Computed values

We ran PET-MAD-S 1.6 (machine-learned potential) on RbLa2TlSe4 (P-6m2) and found that its lowest optical phonon at the zone centre (negative if imaginary) is 30.76 cm⁻¹.
When In1 Na2 O4 Y1 (P2/m) (on the lattice of Na2YBiO4) is calculated with optB86b-vdW, the calculated band gap is 1.98 eV.
We ran DD-RSH-CAM on H2 Se1 Sr2 (I4/mmm) and found that its calculated smallest direct gap is 3.974 eV.
We ran HISS on As1 Ca1 Cu1 (P63/mmc) and found that its volume is 20.0 Å³/atom.
We ran PET-OMat-S (machine-learned potential) on Cu3 Ni2 Zn1 (P6/mmm) and found that its energy of formation is 0.10 eV/atom.
Experimentally, unstrained MoO3 (orthorhombic alpha-MoO3, Pnma) has a band gap of 3.2 eV. When β′-MoO3 (-1% biaxial strain in the (001) plane) is calculated with DFT-LDA, the calculated band gap is 1.37 eV.
When Ag1 B1 O2 (Cc) is calculated with r2SCAN meta-GGA, the hole mass (harmonic mean over directions) is 1.048 m_e.
When Hf1 Ru6 Sc3 Zr2 (Immm) is calculated with HSE06 hybrid DFT, the energy of formation is -0.89 eV/atom.
In experiments on GaCuO2 (phase not stated), the optical gap is 3.6 eV (direct absorption edge, at F and L points). When GaCuO2 (C2/m) is calculated with DFT (PBEsol) (remark: doubtful: it relaxed to a cell whose proportions differ from the given one's by over 8%), the calculated band gap is 0.93 eV.
We ran r2SCAN+SOC on Au2 Mg1 S1 Se3 Sn1 (Cm) (remark: doubtful: the gap is so narrow that the bands may be inverted) and found that its hole mass (harmonic mean over directions) is 0.151 m_e.
We ran rev-vdW-DF2 on Ag2 Cs2 Hf1 Se4 (C222) and found that its mean electron mass is 0.31 m_e.
We ran DFT-LDA on Al2 In1 P3 (P6322) (-3.6% biaxial strain in the (10-10) plane) (remark: without LO-TO splitting) and found that its top optical phonon is 390 cm-1.